Computed values

compound  symmetry  case  functional  remark  result  expt.
orthorhombic Ba4Dy2Cu6NiO15  Cmmm  neutral v_O, O-rich  r2SCAN meta-GGA  -  ΔEf 1.57 eV  -
rhombohedral Ba2Zr7O16  R-3  -  r2SCAN meta-GGA  -  G-modulus 86 GPa; elastic modulus (E) 224 GPa  -
NiAl5  I4/mcm  -  r2SCAN, from the Fermi surface  -  average plasma frequency ωp 4.47 eV  -
triclinic ZnIn3AsSe4  P1  -  HSE06 hybrid DFT  -  computed direct gap Eg^dir 1.67 eV  -
monoclinic Ag2CdSnSe2S2  C2  -  HSE06 hybrid DFT  -  computed direct gap Eg^dir 1.02 eV  -
trigonal RhCu2  P-3m1  -  r2SCAN+rVV10  -  bulk elastic modulus 206 GPa  -
triclinic (SeClF5)(SeF6)11  P1  -  HSE06 hybrid DFT  -  computed electronic band gap 4.28 eV  -
triclinic Te2O3F2  P-1  -  HSE06 hybrid DFT  -  computed electronic band gap 4.69 eV  -
B1 TaC  -  -  RPA on RPBE's orbitals, for r2SCAN's lowest face  -  surface energy γ (RPA) 2.06 J m⁻²  -
orthorhombic Na2TeO4  Pbcn  -  HSE06 hybrid DFT  -  atomic volume 13.1 Å³/atom  volume = 13.22 Å³/atom (diffraction)
tetragonal Ti3WC4  I4/mmm  -  r2SCAN meta-GGA  -  computed electronic band gap 0.00 eV  -
orthorhombic GdCrO3  Pnma  -  r2SCAN+U+rVV10  -  closest approach in energy of the next band to the lowest conduction band in the vicinity of the CBM 0.00 eV; minimum directional electron effective mass 1.26 m0; maximum directional electron effective mass 1.28 m0; energy of the lowest opposite-spin conduction state above the conduction band minimum 0.00 eV; vertical energy gap from the conduction band edge to the next band up 0.01 eV; minimum splitting between the top two valence bands near the VBM 0.00 eV  -
HfNiSi2  P4/nmm  -  r2SCAN meta-GGA  -  G-modulus 93 GPa; elastic modulus (E) 230 GPa  -
tetragonal Li2TiVO5  P4/nmm  -  r2SCAN+U  -  atomic volume 11.1 Å³/atom  -
rhombohedral BaSrBiSbO6  R3  -  r2SCAN+rVV10  -  computed electronic band gap 2.53 eV  -
ZrSe2  P-3m1  interstitial Mg  the study of a defect (r2SCAN+rVV10, against HSE06's band edges)  -  defect formation energy at mid-gap under the most favorable growth conditions -0.98 eV; formation energy of the interstitial with the Fermi level at midgap, referenced to the pure element -2.52 eV  -
Li3AlGeO5  Pna21  -  r2SCAN+rVV10  -  crystal density 3.26 g cm⁻³; ΔE vs. competing phases 17 meV per atom; energy of cohesion 5.19 eV atom⁻¹  -
Ca2LaRuO6  Pc  (001) surface  r2SCAN meta-GGA  may be polar  surface energy γ 1.26 J m⁻²  -
monoclinic BiCrO3  -  -  r2SCAN+rVV10  -  G-modulus 84 GPa; elastic modulus (E) 212 GPa  -
tetragonal Er2MgCu2  P4/mbm  -  r2SCAN meta-GGA  -  G-modulus 15 GPa; elastic modulus (E) 42 GPa  -
HfZrO4  P-4m2  -  r2SCAN meta-GGA  -  clamped-ion permittivity ε∞ computed with the r2SCAN functional 4.90  -
orthorhombic Ba7Cu24SnO32  Fmm2  -  r2SCAN+U  -  G-modulus 37 GPa; elastic modulus (E) 95 GPa  -
Pu6HfO12  R-3  -  r2SCAN meta-GGA  -  largest atomic magnetic moment 4.08 Bohr magnetons; μ0M 1.17 T; absolute DOS spin polarization at EF 100 %; magnetic energy difference ΔE = E_other − EFM (lowest-energy other order) 11 meV per magnetic atom  -
tetragonal SrMg3SiN4  I41/a  -  r2SCAN meta-GGA  -  crystal density 3.62 g cm⁻³; ΔE vs. competing phases -48 meV per atom; energy of cohesion 4.60 eV atom⁻¹  -
RbSn3As3  Pnma  (001) surface  r2SCAN meta-GGA  -  r2SCAN-calculated energy of nondissociative adsorption of H2 -0.06 eV  -
rhombohedral Te4O9  R-3  (0001) facet  r2SCAN+rVV10  -  VBM depth below vacuum 6.93 eV  -
monoclinic CdGa4P4S  Cm  (510) facet  HSE06, as a correction to r2SCAN+rVV10  -  ionization energy (HSE06) 5.88 eV; hybrid-functional (HSE06) electron affinity at the most stable facet 3.37 eV  -
famatinite-type Cu3AsSe4  -  -  HSEsol  -  atomic volume 20.8 Å³/atom  -
tetragonal Tl24CaZn7Cl40  I-4m2  (100) facet  r2SCAN meta-GGA  -  surface energy γ 0.17 J m⁻²  -
LiHgAsO4  I-4  -  HSE06 hybrid DFT  -  HSE06 bulk modulus 54 GPa; modulus of rigidity from HSE06 13 GPa; Young's modulus E from the HSE06 hybrid functional 37 GPa  -
CaSn(BO3)2  R-3  -  r2SCAN+U, scaled to measurement  -  Mn²⁺ emission energy (r2SCAN+U) 2.30 eV  -
BaCaI4  P2/c  -  r2SCAN+U ΔSCF, scaled to measurement  -  predicted lowest Ce³⁺ 4f → 5d excitation energy 3.19 eV  -